We ran r2SCAN on FeNiAs6 (space group C2/m) and found that its total magnetic moment per atom is 0.00 μB per atom. When ceria (ceric oxide) (space group #225) is calculated with HSE06, the theoretical smallest direct band-gap energy Eg,dir is 3.67 eV. Experiment gives it a smallest direct gap of 3.27 eV (cubic fluorite, powder, UV-vis absorption). We ran r2SCAN on wurtzite MgTe (space group P63mc) and found that its volume per atom is 33.8 Å³/atom. In the lab, it shows a volume of 32.42 Å³/atom (diffraction). We ran r2SCAN on Hg3Te2I2 (space group #35) and found that its r2SCAN electronic dielectric constant is 7.75. When SnPbTe2 (space group #166) is calculated with r2SCAN+rVV10, the incompressibility is 46 GPa. When Nb2TiMgBa4O12 (space group #166) is calculated with Meep, on r2SCAN with the gap of HSE06, the polarization extinction ratio (PER) of the wire grid at 193 nm is 37.2 dB and the wire-grid polarizer transmittance at 193 nm is 27 %. When WYB4 (space group #55) is calculated with r2SCAN, the elastic shear modulus is 206 GPa and the Young modulus is 475 GPa. We ran DD-RSH-CAM with spin-orbit coupling on Be2ZnSe3 (space group #44) and found that its theoretical Eg^dir − Eg (DD-RSH-CAM) is 0.29 eV.